First-principles data

At the MACE-MPA-0 (machine-learned potential) level, B2 AuZn in Pm-3m (+0.5% uniaxial strain along [111]) shows a lowest optical phonon at the zone centre (negative if imaginary) of 120.5 cm⁻¹. At the PBEsol level, rock salt cesium fluoride in Fm3̄m (-1% biaxial strain in the (001) plane) (remark: without LO-TO splitting) shows a top optical phonon of 131 cm-1. Measurements on CsF (Fm-3m) find a highest zone-centre phonon of 127 cm⁻¹ (film, far-infrared transmission). At the r²SCAN level, ordered W₀.₂₅Mo₀.₇₅ in P2/m (remark: without LO-TO splitting) shows a top optical phonon of 265 cm-1. At the PBEsol level, gallium(III) arsenide (GaAs) (+0.75% shear strain between [110] and [001]) shows a hole mass (harmonic mean over directions) of 0.063 m_e, an energy relative to the unstrained cell of 0.215 meV/atom and a shear stress of 0.399 GPa. As measured, unstrained GaAs (zincblende, F-43m) has a hole mass of 0.48 m_e (298 K).